First-principles data

Within DFT-LDA, hexagonal Mo3Rh2Co (P-6m2) (at 2 GPa) is found to have a net magnetic moment of 0.06 μB/atom. β-digallium triselenide was studied in OFR2, where its volume equals 24.3 Å³/atom. Measurements on it find a volume of 24.56 Å³/atom (diffraction). orthorhombic La2Cu2Sn (Immm) was studied in r2SCAN+rVV10+SOC, where its density of states within about 0.2 eV of the Fermi level equals 0.694 states/eV per atom. monoclinic K2LuInO4 (P2/m) was studied in r2SCAN+D3(BJ), where its calculated smallest direct gap equals 3.073 eV. Within r2SCAN meta-GGA, orthorhombic BaLaCuS2Te (Cmcm) is found to have a mean electron effective mass of 0.75 m_e. tetragonal SrCoAl6 (P4/mmm) was studied in PET-OMat-S (machine-learned potential), where its bulk modulus equals 67 GPa. cubic Ba4Pt (Pm-3m) was studied in SevenNet-0 (machine-learned potential) (remark: without LO-TO splitting), where its highest zone-center phonon frequency equals 68 cm-1. Within TM, orthorhombic TaCu2 (Fmmm) (remark: doubtful: the cell isn't fully relaxed) is found to have a density of states within about 0.4 eV of the Fermi level of 0.741 states/eV per atom.